wadsleyite (Mg$_{2}$SiO$_{4}$) in Imma, no. 74, under 10 GPa by rigid-ion Morse (force field) => volume per atom 9.4 Å^3/atom; vs measured: Mg2SiO4 (Imma) at ambient pressure: volume 9.61 Å³/atom (diffraction)
Ba2SrScO6 in Fm-3m, at 2 GPa by OFR2 => volume per atom 16.2 Å^3/atom
hexagonal Zr$_{6}$FeAl$_{2}$ in P$\bar{6}$2m, no. 189 by SOGGA => volume per atom 19.4 Å^3/atom; vs measured: volume 20.29 Å³/atom (diffraction)
double perovskite LiLa$_{2}$NbO$_{6}$ by HSE06 hybrid DFT => volume per atom 12.9 Å^3/atom
InAl3P2SbAs in Cm, -2% biaxial strain in the (100) plane by DFT (PBEsol) => volume per atom 23.5 Å^3/atom
trigonal WTi$_{2}$S$_{2}$Se$_{4}$ in P3m1, no. 156, (0001) biaxial strain, ε = -3% by GFN1-xTB (tight binding) (remark: doubtful: it relaxed to a cell whose proportions differ from the given one's by over 8%) => volume per atom 17.7 Å^3/atom
MoCoNi2 in P4/mmm by MACE-MPA-0 (machine-learned potential) => volume per atom 11.8 Å^3/atom
NiAs-type ScTe, uniaxially strained by -1.6% along [11$\bar{2}$0] by DFT (PBEsol) => volume per atom 24.4 Å^3/atom